First-principles data

| crystal | space group | expt. | functional | result |
|---|---|---|---|---|
| umangite (Cu<sub>3</sub>Se<sub>2</sub>) | - | volume 17.56 Å³/atom (diffraction) | DFT (r2SCAN) | volume 17.3 Å³/atom |
| W<sub>2</sub>MgO<sub>6</sub> | Pmn2<sub>1</sub>, no. 31 | - | r²SCAN+U+rVV10 | volume 11.4 Å³/atom |
| NaReO4 | I41/a | - | hybrid DFT (HSE06) | calculated band gap 5.41 eV |
| Sn<sub>4</sub>InTe<sub>5</sub> | R-3m, no. 166 | - | r²SCAN+rVV10 | bulk modulus 47 GPa |